Simulation summary

Task: estimate the PBE result for ScInAl2O6 (R3).
Answer: heat of formation -2.73 eV per atom

Task: estimate the MACE-MPA-0 (machine-learned potential) result for monoclinic FeCo2Te4 (C2/m, #12) (under 10 GPa).
Answer: atomic volume 17.9 Å³/atom

Q: What does r²SCAN give for hexagonal AlTiGeN (P-6m2, #187) (remark: doubtful: it includes the strain energy of another functional's geometry)?
A: The heat of formation is -0.43 eV per atom.

Task: estimate the PBEsol result for Ta2HfN3 (P-6m2).
Answer: atomic volume 11.0 Å³/atom

Task: estimate the rigid-ion Morse (force field) result for orthorhombic SnGeO4 (Cmmm, #65) (biaxial ε∥ = +1.5%, (001) plane).
Answer: atomic volume 10.9 Å³/atom

Task: estimate the LDA result for orthorhombic SiGe3O8 (Immm, #71).
Answer: electron effective mass 0.29 mₑ

Q: What does LDA give for monoclinic MoReTe4 (Cm, #8) (uniaxial strain ∥ [010]: -1.5%)?
A: The near-Fermi-level density of states (DOS, window half-width ≈ 0.2 eV) is 0.401 states/eV per atom.

Q: What does PBEsol give for tetragonal ZrAgSi2 (P4/nmm, #129)?
A: The unit-cell edge length a is 3.773 Å, the c is 9.298 Å, the density is 6.406 g/cm^3, the nearest-neighbor distance averaged over all atoms is 2.688 Å, the shortest center-to-vertex distance in the Zr coordination polyhedron is 2.754 Å and the maximum first-shell Zr–neighbour separation r_max is 2.809 Å.

Q: What does PET-OMat-S (machine-learned potential) give for GaIn2BBi4 (P3m1)?
A: The atomic volume is 33.7 Å³/atom.

Q: What does LDA give for zinc-blende ZnO (biaxial ε∥ = +1.5%, (111) plane)?
A: The electron effective mass is 0.12 mₑ.
Measurements on unstrained ZnO (phase not stated) find an electron mass of 0.27 m_e (4 K).

Task: estimate the PBE+U result for orthorhombic GdNiAl4 (Cmcm, #63).
Answer: heat of formation -0.54 eV per atom

Q: What does HSEsol give for tetragonal BaSrTi2O6 (P4/mmm, #123) (under 3 GPa)?
A: The calculated VBM–CBM gap is 3.15 eV.
Experiment gives Ba0.5Sr0.5TiO3 (alloy, Pm-3m) an optical gap of 3.05 eV (film, spin-coated at 5500 rpm on Si, annealed at 850 C, Tauc plot from reflectance).

Q: What does PBE give for MgCdF4 (Cmmm)?
A: The calculated VBM–CBM gap is 4.09 eV.

Q: What does Tersoff (force field) give for 4H-SiC?
A: The atomic volume is 10.4 Å³/atom.
Measurements on SiC (R3m) find a volume of 10.35 Å³/atom (diffraction).

Q: What does GFN1-xTB (tight binding) give for orthorhombic Ge (Cmcm, #63)?
A: The modulus of rigidity (Hill average) is 25.72 GPa, the polycrystalline Young's modulus (Hill) is 67.67 GPa, the VRH Poisson's ratio is 0.315, the empirically estimated Vickers hardness is 3.884 GPa, the longitudinal wave velocity of the polycrystalline aggregate is 4.533 km/s and the polycrystalline transverse sound velocity is 2.354 km/s.
In the lab, Ge (Fd-3m) shows a shear modulus of 54.8 GPa, a Young's modulus of 132 GPa, a Poisson's ratio of 0.28, a microindentation hardness of 7.8 GPa, a longitudinal speed of sound of 5.41 km/s and a transverse speed of sound of 3.18 km/s (298 K, quasi-isotropic).

Q: What does WC give for Co2In (P63/mmc) (at 16 GPa)?
A: The total magnetic moment per atom is 0.61 μ_B/atom.